Within PBE, the (110) surface plane of clausthalite (lead(II) selenide) (6.6 Å film) is found to have an average distance from each atom to its closest neighbor of 3.026 Å, a vertical distance between the film's topmost and bottommost nuclei of 4.209 Å and a minimum nearest-neighbour distance of 3.008 Å. Within PBEsol, the (11-20) surface plane of lithium osmate (LiOsO3) (space group No. 167) (5.1 Å film) is found to have a surface formation energy of 1.39 J/m². Within PBE, the (10-10) surface of NbMo2 (space group P-3m1) (13.1 Å film) (remark: doubtful: it includes the strain energy of another functional's geometry) is found to have a surface formation energy of 2.52 J/m². Aluminum at the tin position in ordered Sn0.25Si0.75 (space group No. 115) (1 in 8) was studied in rev-vdW-DF2 (remark: doubtful: it includes the strain energy of another functional's geometry), where its energy of substitution equals -0.02 eV. Within PBEsol, manganese at the cadmium position in wurtzite cadmium(II) telluride (space group No. 186) (under +1.6% of biaxial strain in the (0001) plane, 5.56% Mn) is found to have a total spin moment m_s of the cell of 5.002 μB and a max. atomic spin moment m_s of 4.176 μB. Within PBEsol, the (11-20) surface plane of InAl2As3 (space group No. 156) (8.2 Å film) is found to have an ionization potential (IP) of 5.25 eV. fcc platinum was studied in r2SCAN, where its Poisson's ratio (Hill) equals 0.408, its aggregate compressional wave velocity V_P equals 4.041 km/s, its v_t (polycrystal) equals 1.592 km/s and its Debye temperature Θ_D from the average sound velocity equals 216.2 K. Experimentally, it has a Poisson's ratio of 0.38 (polycrystal, 295 K), a longitudinal speed of sound of 4080 m/s (fcc, 293 K), a transverse speed of sound of 1.72 km/s and a Debye temperature of 240 K (low-temperature value). Zn substituting for In in InSb (space group P3m1) (1 in 18) was studied in PBE, where its energy of substitution equals 0.38 eV.